DFT results

In2BAs3 (P3m1)
functional: PBE+SOC
average DOS within approximately ±0.2 eV of the Fermi level: 0.064 states/eV per atom

AlCu (Pm-3m), lattice parameters set to NiAl values
functional: RPBE
average DOS within approximately ±0.2 eV of the Fermi level: 0.302 states/eV per atom
avg. Fermi velocity v_F: 8.776 10⁵ m/s
second-order elastic constant C11: 151.8 GPa
second-order elastic constant C12: 175.3 GPa
second-order elastic constant C44: 76.75 GPa

gamma′-Fe4C, uniaxial strain ∥ [110]: +2.4%
functional: AM05
average DOS within approximately ±0.2 eV of the Fermi level: 1.015 states/eV per atom
spin polarization around the Fermi energy: -72.79 %
highest spin moment of any atom: 3.035 Bohr magnetons

TiSi2 (Fm-3m)
functional: DFT-LDA
average DOS within approximately ±0.2 eV of the Fermi level: 1.135 states/eV per atom
avg. Fermi velocity v_F: 3.525 10⁵ m/s
highest spin moment of any atom: 0.000 Bohr magnetons

FeNi3 (R-3m), uniaxial strain ∥ [0001]: -1.2%
functional: GGA-PBE
average DOS within approximately ±0.2 eV of the Fermi level: 1.188 states/eV per atom
avg. Fermi velocity v_F: 2.745 10⁵ m/s
spin polarization around the Fermi energy: -65.06 %
highest spin moment of any atom: 2.439 Bohr magnetons
measured: unstrained FeNi3 (Pm-3m): ordered moment = 2.75 μB (for Fe, neutron diffraction)

InAu2Sb (P21/m)
functional: AM05
average DOS within approximately ±0.2 eV of the Fermi level: 0.435 states/eV per atom

trinickel aluminide (Fm-3m), under an applied pressure of 3 GPa
functional: DFT-LDA
average DOS within approximately ±0.2 eV of the Fermi level: 0.655 states/eV per atom
avg. Fermi velocity v_F: 3.296 10⁵ m/s

FeSrO2 (P4/mmm)
functional: GGA-PBEsol
average DOS within approximately ±0.2 eV of the Fermi level: 0.460 states/eV per atom
avg. Fermi velocity v_F: 3.621 10⁵ m/s
spin polarization around the Fermi energy: -61.42 %
highest spin moment of any atom: 2.554 Bohr magnetons
measured: ordered moment = 3.6 μB (for Fe, at 10 K, by neutron diffraction, on a powder)